Simulation summary

MnPt5 [P4/mmm, #123] was studied in HSE (remark: not the ground state), where its computed bandgap energy equals 0.0 eV.
NiAu4Ag [P4/mmm, #123] was studied in PBEsol+DMFT, where its largest screened d-shell local moment in the paramagnetic phase equals 0.375 μB, its maximum instantaneous local moment of a d shell equals 1.006 μB and its ratio of the quasiparticle effective mass to the band mass equals 1.737.
Within r²SCAN, MgCu2Se2 [R-3m, #166] (remark: without LO-TO splitting) is found to have a highest phonon wavenumber at q = 0 (without LO–TO splitting) of 305 cm-1.
Sn2SSeTe2 [P3m1, #156] was studied in r2SCAN+rVV10, where its electronic density of states near the Fermi level (within about 0.2 eV) equals 0.190 states/eV per atom.
Within GGA-PBEsol, AlBP2 [P-4m2, #115] (in the AlBAs2 lattice) is found to have a computed bandgap energy of 0.7 eV.
Within HSE, CuInSiS4 [I-4, #82] (+1% isotropic strain within the (001) plane) is found to have a computed minimum direct band gap of 2.808 eV.
Within GGA-PBEsol, ScTl2InCl6 [R3, #146] (+1.5% uniaxial strain parallel to [1-100]) is found to have a mean atomic volume of 30 Å³ per atom.
In2AlGaSe4 [C2, #5] was studied in MACE-MPA-0 (machine-learned potential), where its lowest q = 0 optical phonon frequency ν_opt (minus sign if imaginary) equals 30.17 cm-1.
Within MACE-MPA-0 (machine-learned potential), cubic cadmium telluride (-0.8% uniaxial strain parallel to [110]) is found to have an E_strain of 0.246 meV per atom and a uniaxial stress (tension positive) of -0.267 GPa.
CaMg3Se4 [Cm, #8] (-2.4% uniaxial strain parallel to [010]) was studied in r²SCAN (remark: without LO-TO splitting), where its highest phonon wavenumber at q = 0 (without LO–TO splitting) equals 308 cm-1.
ScCdNi4 [F-43m, #216] (-1% uniaxial strain parallel to [001]) was studied in HSE, where its mean atomic volume equals 13 Å³ per atom.
Within r²SCAN, Ag2Ga2TeS3 [C2, #5] is found to have a mean atomic volume of 24 Å³ per atom.
C40 chromium disilicide (-1.2% uniaxial strain parallel to [0001]) was studied in MS1, where its mean atomic volume equals 12 Å³ per atom. Experimentally, unstrained CrSi2 (P6422) has a volume of 12.02 Å³/atom (diffraction).
alpha-KrF2 [I4/mmm] (at 8 GPa) was studied in HISS, where its computed minimum direct band gap equals 6.181 eV.
Within BEEF-vdW, KNaPb2Br6 [R3] is found to have a formation energy per atom of -1.4 eV/atom.
Within GGA-PBEsol, Mg2Zn2SeTe3 [Cm, #8] is found to have a lowest q = 0 optical phonon frequency ν_opt (minus sign if imaginary) of 37.94 cm-1.
RbScTe2 [R-3m, #166] was studied in PET-OMat-S (machine-learned potential), where its formation energy per atom equals -1.2 eV/atom.
IGZO (InGaZnO4) [R3m, #160] (-1% uniaxial strain parallel to [0001]) was studied in GGA-PBEsol (remark: without LO-TO splitting), where its highest phonon wavenumber at q = 0 (without LO–TO splitting) equals 635 cm-1.
Within HSE06+D3(BJ), platinum diselenide (PtSe2) [R-3m, #166] (pressurized to 0.5 GPa) (remark: without LO-TO splitting) is found to have a highest phonon wavenumber at q = 0 (without LO–TO splitting) of 246 cm-1.
Within AM05, Au6LiAgZn4 [I4/mmm] is found to have a computed bandgap energy of 0.0 eV.
Within LDA, Ga5P4As [I-4m2] (remark: doubtful: it includes the strain energy of another functional's geometry) is found to have a formation energy per atom of -0.4 eV/atom.
Within LDA, Ta4Ti2C3 [P3m1] is found to have a formation energy per atom of -0.6 eV/atom.
Mg3TaIr4 [P4/mmm, #123] was studied in SevenNet-0 (machine-learned potential) (remark: without LO-TO splitting), where its highest phonon wavenumber at q = 0 (without LO–TO splitting) equals 312 cm-1.
Mg3CdO4 [Cmmm] was studied in SG4, where its electron effective mass m* equals 0.27 m0.
ReAlGe [P4/nmm, #129] (in the ReAlSi lattice) was studied in vdW-DF3-opt1 (remark: doubtful: the gap is so narrow that the bands may be crossed or inverted), where its computed bandgap energy equals 0.1 eV.
Rb2CaThS4 [P2/m, #10] was studied in r²SCAN, where its direction-averaged hole mass mh (harmonic mean) equals 1.253 m0.
Within CAM-B3LYP, CsCa2TaO5 [Immm, #71] (in the RbCa2TaO5 lattice) is found to have a computed bandgap energy of 8.0 eV.
MnCo2Sn3 [Cmmm, #65] (under biaxial strain of +2% in the (100) plane, other dimensions fixed) was studied in PET-OMat-S (machine-learned potential), where its E_strain equals 10.74 meV per atom and its avg. in-plane stress (+ = tension) equals 4.543 GPa.
Within GGA-PBEsol, Mg2Cd2BeTe5 [R3m, #160] is found to have a C13 of 28.68 GPa, a C33 of 75.13 GPa, a C44 of 11.91 GPa, a Hill-averaged Poisson ratio of 0.347, a longitudinal wave speed cL in a polycrystal of 3.511 km/s and a transverse elastic wave velocity in the polycrystal of 1.699 km/s.
stannite-type silver zinc tin sulfide (+1% isotropic strain within the (001) plane) was studied in HSE (remark: without LO-TO splitting), where its highest phonon wavenumber at q = 0 (without LO–TO splitting) equals 339 cm-1.
germanium(II) oxide (GeO) [Imm2, #44] (pressurized to 4 GPa) was studied in optPBE-vdW, where its lowest q = 0 optical phonon frequency ν_opt (minus sign if imaginary) equals 121.1 cm-1.
CaMg5As4 [P-3m1] (-3% biaxial strain in the (10-10) plane) was studied in GGA-PBEsol, where its lowest q = 0 optical phonon frequency ν_opt (minus sign if imaginary) equals 69.58 cm-1.